Computed values

We ran DD-RSH-CAM with spin-orbit coupling on tetragonal scheelite BiVO4 (structure from r2SCAN relaxation) and found that its calculated band gap is 3.71 eV. In experiments on CuHg(SeO3)2 (P21/c), the volume is 14.51 Å³/atom (293 K, diffraction). When CuHg(SeO3)2 [P21/c, monoclinic] is calculated with r²SCAN+U, the volume per atom is 14.8 Å³/atom. When Cs2Sb [Pnma] is calculated with HSE06+D3, the calculated band gap is 1.02 eV. When Ba2GaSe4 [P21/c, monoclinic] is calculated with GGA-PBE, the volume per atom is 31.6 Å³/atom. As measured, KSb (P21/c) has a = 7.156, b = 6.917, c = 13.355 Å (diffraction, on the paper's own axes). When KSb [P21/c, monoclinic] is calculated with RPBE, the unit cell dimension a is 7.463 Å, the b lattice parameter is 7.245 Å, the lattice parameter c is 13.863 Å and the unit-cell angle β is 114.60 °. We ran r²SCANh on Tb3Fe5O12 [Ia-3d] and found that its elastic stiffness coefficient c33 is 283 GPa, its elastic stiffness coefficient c44 is 78.7 GPa and its elastic stiffness coefficient c66 is 78.7 GPa. As measured, CsCuZrS3 (Cmcm) has a band gap of 1.42 eV (diffuse reflectance). We ran DD-RSH-CAM with spin-orbit coupling on CsCuZrS3 [Cmcm, orthorhombic] (structure from r2SCAN relaxation) and found that its calculated smallest valence-to-conduction band separation at the same k-point is 1.99 eV. In the lab, Li2PbGeS4 (I-42m) shows a band gap of 2.41 eV. We ran HSE06+D3 on Li2PbGeS4 [I-42m, tetragonal] and found that its calculated band gap is 3.08 eV.